r²SCAN predicts that Y2Cd17 in No. 166 (without spin polarization) has a calculated band gap of 0.00 eV.
Experiment gives Ba2BiTaO6 (R-3) a band gap of 3.2 eV (film, 40 nm, optical absorption). GW (G0W0 from r²SCAN) predicts that Ba2BiTaO6 in R-3 (start: r²SCAN) has a calculated band gap of 3.97 eV.